Simulation summary

With PET-OMat-S (machine-learned potential), we obtain for orthorhombic WTiN in Pmn21 a formation energy of -0.86 eV/atom.
Calculations on tetragonal Zr2NbCN2 in I4mm with PET-OMAD-S (machine-learned potential) yield a formation energy of -1.42 eV/atom.
Calculations on φ-AgIn2 in I4/mcm with PW91 (remark: doubtful: it includes the strain energy of another functional's geometry) yield a formation energy of -0.01 eV/atom.
With PBEsol, we obtain for tetragonal CdHgSe2 in P-4m2 a formation energy of -0.38 eV/atom.
With PBEsol, we obtain for monoclinic Cu3LaAl2O6 in C2/m a formation energy of -2.09 eV/atom.
Calculations on cubic RhAl3 in Pm-3m with PET-OMat-S (machine-learned potential) yield a formation energy of -0.50 eV/atom.
Calculations on LiZnN in F-43m with PET-OMat-S (machine-learned potential) yield a formation energy of -0.32 eV/atom. In the lab, it shows a formation enthalpy of -137 kJ/mol (powder, high-temperature oxide melt drop solution calorimetry).
Calculations on trigonal MgZnSe2 in P3m1 with PBE yield a formation energy of -0.97 eV/atom.